Ag₂Pd₅Zr [I4/mmm] | PET-MAD-S 1.6 (machine-learned potential) | V/N: 16.2 Å3/atom
Cu₂PtFe [P4mm] | EAM (force field) | V/N: 12.2 Å3/atom
Ni₃V [P6₃/mmc] | r2SCAN+rVV10 | V/N: 10.8 Å3/atom; vs measured: Ni3V (I4/mmm): volume 11.31 Å³/atom (diffraction)
Sc₄SbAs₃O₁₂ [R3m] | MACE-MPA-0+D3(BJ) (machine-learned potential) | V/N: 14.8 Å3/atom